Crystal  Space group  Case  Theory  Remark  Theoretical energy gap [eV]  experiment
rhombohedral PbSi4C5  R3m  -  DFT-HSE06  -  0.66  -
rhombohedral HgBe2S2Se  R3m  -  DFT-r2SCAN  -  0.66  -
triclinic Ag2InGaSeTe3  P1  6 GPa  DFT-HSE06  doubtful: this method may have relaxed the cell to another structure than the given one  1.41  -
monoclinic Bi2Te2O7  C2/m  -  DFT (LDA)  doubtful: it relaxed to a cell whose proportions differ from the given one's by over 8%  2.13  -
orthorhombic MgZn2O3  Imm2  -  HISS  -  4.14  MgZn2O3 (alloy, P63mc): band gap = 3.99 eV (film, optical transmission)
tetragonal Ba2GeO4  I4/mmm  [001] axis strained uniaxially by -1%  HISS  -  5.36  -
monoclinic PbCd3Te4  Cm  -  DFT (LDA)  -  0.81  -
trigonal TiMo2S5Se  P3m1  -  HSE06+D3(BJ)  -  0.00  -
trigonal Zr3W2AlC2  P3m1  -  DFT-HSE06  -  0.00  -
orthorhombic CsK2Br3  Immm  6 GPa  WC  -  4.59  -
tetragonal BiSbO4  I41/a  with the lattice vectors of BiVO4  DFT-HSE06  -  3.79  -
rhombohedral MgHg3ZnTe5  R3m  6 GPa  HISS  -  1.24  -
trigonal CaMg2Bi2  P-3m1  -  DFT-r2SCAN  -  1.11  -
monoclinic In2Ga2AsP2Sb  P2  1 GPa  HSEsol  -  0.57  -
Sr2AsI  R-3m  +3% uniaxial strain along [1-100], other dimensions held  evGW0@r2SCAN  -  2.72  -
cubic GdB6  Pm-3m  -  DFT-HSE06  -  0.00  -
monoclinic TeS2  C2  -  DFT-HSE06  -  1.88  -
monoclinic Rb4IrO4  C2/m  -  SCAN0  -  3.57  -
monoclinic Na5Li3S4  Pm  -  r2SCAN+D3(BJ)-ATM  -  3.35  -
Ag2SnSb  R-3m  -  DFT (LDA)  -  0.00  -
trigonal AlSiCN  P3m1  (0001) in-plane biaxial strain of -2.4%  r2SCAN50  -  6.72  -
trigonal KNaAsH  P3m1  -  SOGGA  -  0.61  -
rhombohedral Ru4GeSi3  R3  -  BEEF-vdW  -  0.17  -
AgPt2Ga  I4/mmm  -  WC  -  0.00  -
cubic Co2Si  Fm-3m  -  HSEsol  -  0.00  Co2Si (Pnma): band gap = 0 eV (metallic, no gap)
Pd3Se2  R32  at 5 GPa  DFT-HSE06  -  0.00  -
monoclinic LaGaSe2  P21  +3% biaxial strain in (001), no Poisson relaxation  SCAN  -  0.96  -
rhombohedral Lu2YBiO6  R3  with the lattice vectors of Lu2BiSbO6  r2SCAN+rVV10  -  3.56  -
tetragonal RbNa2TaSe4  I-42m  -  DFT-PBEsol  -  1.97  -
hexagonal ScAgO2  P63/mmc  -  DFT-HSE06  -  3.38  ScAgO2 (R-3m): optical gap = 3.8 eV (powder, diffuse reflectance)
rhombohedral MgHgZn2Se4  R3m  with the lattice vectors of MgHgZn2S4  DFT (LDA)  -  0.60  -
Y2Pt3PdAl2  P3m1  -  DFT-HSE06  -  0.00  -